1T-platinum diselenide, two-dimensional crystal, 2-layer slab
functional: DFT (LDA)
valence band maximum below the vacuum level: 5.06 eV

Cu3Au-type Cu3Pt, V(Cu)[0] center, periodic cell with 32 atoms
functional: DFT (PBEsol)
mean radial displacement of the defect's first coordination shell (positive outward): -0.025 angstrom
max. displacement of host atoms: 0.035 angstrom

monoclinic ordered Hf0.5Zr0.5Cl4 in P2
functional: PBE+D3(BJ)
G_Hill: 6.49 GPa
polycrystalline Young's modulus (Hill): 16.40 GPa
ω_max(Γ) of the simulation cell: 392.5 cm^-1
mixing energy relative to HfCl4 and ZrCl4 in the P2/c structure: -0.106 meV atom⁻¹

t-tellurium, (10-11) surface plane, slab thickness = 11.6 Å
functional: revPBE
vacuum work function: 4.46 eV
lab value: Te (hexagonal, P3121): work function = 4.95 eV

O3-type NaCrS2 in R-3m, Ni substituting for Cr, 1 in 7
functional: DFT (PBEsol)
unit-cell parameter a: 3.526 angstrom
cell length c: 19.20 angstrom
average distance from the dopant site to its 6 nearest neighbors: 2.340 angstrom
per-atom volume change ΔV/V0: -0.947 %

tetragonal PtNiAl2 in I4/mmm, (100) surface plane, slab thickness = 4.1 Å
functional: DFT (PBEsol)
calculated Eg: 0.00 eV

hexagonal boron nitride in P-6m2, F(i)[0] center, in the nitrogen-rich limit, using a cell of 36 atoms
functional: optB88-vdW
remark: doubtful: it includes the strain energy of another functional's geometry
energy of formation: -0.05 eV

sulvanite-type copper tantalum sulfide, Ni(Cu) center, 1 in every 12 substituted
functional: DFT (PBEsol)
unit-cell parameter a: 5.430 angstrom
average distance from the dopant site to its 4 nearest neighbors: 2.274 angstrom
per-atom volume change ΔV/V0: -0.594 %

trigonal Ga5AlSb6 in P3m1, Si(Ga) center (site 4 of 5), 1 in every 15 substituted
functional: DFT (r2SCAN)
unit-cell parameter a: 4.377 angstrom
cell length c: 21.10 angstrom
average distance from the dopant site to its 4 nearest neighbors: 2.641 angstrom
per-atom volume change ΔV/V0: 0.853 %

rhombohedral InGaNSb in R3m, (11-20) surface plane, slab thickness = 5.8 Å
functional: DFT (r2SCAN)
electron affinity (EA): 4.74 eV

cubic MnCo in Pm-3m, (110) surface plane, slab thickness = 4.0 Å
functional: DFT (PBEsol)
calculated Eg: 0.00 eV

Sn2Ge2SeS7, two-dimensional crystal
functional: PBE+D3(BJ)
remark: doubtful
electron affinity (EA): 5.79 eV

hexagonal TiWCS in P-6m2, Ta(W) center, 1 in every 8 substituted
functional: PET-OMAD-S (machine-learned potential)
energy of substitution: -1.54 eV

monoclinic ordered Ga0.5Al0.5P in Cm
functional: DFT (PBE)
remark: doubtful: it includes the strain energy of another functional's geometry
heat of formation: -0.51 eV per atom

Zr, (111) film, about 10 Å thick, with Ti for the outermost Zr
functional: RPBE
density of electronic states g(E) within roughly 0.2 eV on either side of the Fermi level: 1.495 states/eV per atom
spin polarization ratio near the Fermi energy: 27.13 %
largest atomic spin magnetic moment: 0.833 μ_B

rhombohedral tetraindium tritelluride in R-3m, Cl(Te) center (site 2 of 2), 8.33% Cl doping
functional: DFT (r2SCAN)
unit-cell parameter a: 4.360 angstrom
cell length c: 39.42 angstrom
average distance from the dopant site to its 6 nearest neighbors: 3.210 angstrom
per-atom volume change ΔV/V0: 0.655 %

Ba3Sr in Fm-3m, (110) surface, 6.8 Å film
functional: rSCAN
density of electronic states g(E) within roughly 0.2 eV on either side of the Fermi level: 1.435 states/eV per atom

rock salt lithium iodide, (110) surface plane, slab thickness = 10.6 Å
functional: HSE06@PBE
valence band maximum below the vacuum level: 6.42 eV
lab value: LiI (Fm-3m): ionisation energy = 7.3 eV (photoemission threshold)

monoclinic bismuth disulfide in C2/m, (001) surface plane, slab thickness = 22.0 Å
functional: DFT (PBEsol)
calculated Eg: 0.98 eV
lab value: BiS2 (monoclinic high-pressure phase, C2/m): band gap = 1.1 eV (powder, UV-Vis-NIR spectroscopy)

tetragonal Cs2PbCdBr6 in P4/mmm
functional: DFT (PBE)
crystal density: 4.512 g/cm3
average distance from each atom to its closest neighbor: 3.085 angstrom
unit-cell parameter a: 8.171 angstrom
cell length c: 5.870 angstrom
average nearest-neighbor distance around Br (CN = 2): 2.904 angstrom

monoclinic ordered Ge0.125Si0.875 in Pm, Bi(Ge) center, 1 in every 4 substituted
functional: DFT (r2SCAN)
energy of substitution: 1.77 eV

B20 ruthenium monosilicide, (001) surface plane, slab thickness = 21.3 Å
functional: PBE0
calculated Eg: 0.00 eV
lab value: bulk RuSi (P213): band gap = 0.26 eV (electrical transport)

rock salt calcium selenide, (001) surface plane, slab thickness = 11.9 Å
functional: RPBE
remark: doubtful: it includes the strain energy of another functional's geometry
specific surface energy: 0.32 J m⁻²

tetragonal PZT 50/50 in I4mm, Zr(i)[0] center, periodic cell with 30 atoms
functional: hybrid DFT (HSE06)
calculated widest gap in the density of states around EF: 1.116 eV
calculated HOMO-LUMO gap: 1.116 eV

zinc blende indium phosphide, (110) surface plane, slab thickness = 12.5 Å
functional: HSE06@PBE
calculated Eg: 1.75 eV
lab value: bulk InP (zincblende, F-43m): band gap = 1.42 eV (0 K)

tetragonal In3P2As in I-4m2, (100) surface plane, slab thickness = 6.4 Å
functional: DFT (PBE)
specific surface energy: 0.58 J m⁻²

Cu2Sb, (001) film, about 12 Å thick, with Ge for the outermost Sb
functional: DFT (PBEsol)
vacuum work function: 4.51 eV

ZrPt, (001)-oriented film, about 8 Å thick, with aluminum in place of the outermost platinum
functional: DFT (PBE)
vacuum work function: 4.17 eV

trigonal Ti2NbMoN4 in P-3m1, V(N)[0] center (next to 3 Nb and 3 Ti), 32-atom supercell, referenced to the pure elements
functional: AM05
remark: doubtful: it includes the strain energy of another functional's geometry
energy of formation: 3.77 eV

silicon diselenide, two-dimensional crystal
functional: DFT (PBE)
heat of formation: -0.45 eV per atom

orthorhombic tin monoxide in Pnma, two-dimensional crystal, thickness 1 layer
functional: hybrid DFT (HSE06)
calculated Eg: 3.40 eV
lab value: SnO (P4/nmm): optical gap = 4.2 eV (nanostructure, 1 layer, electron energy-loss onset)

cubic ReO3 in Pm-3m, W substituting for Re, 1 in 8
functional: DFT (r2SCAN)
unit-cell parameter a: 3.770 angstrom
average distance from the dopant site to its 6 nearest neighbors: 1.897 angstrom
per-atom volume change ΔV/V0: 0.359 %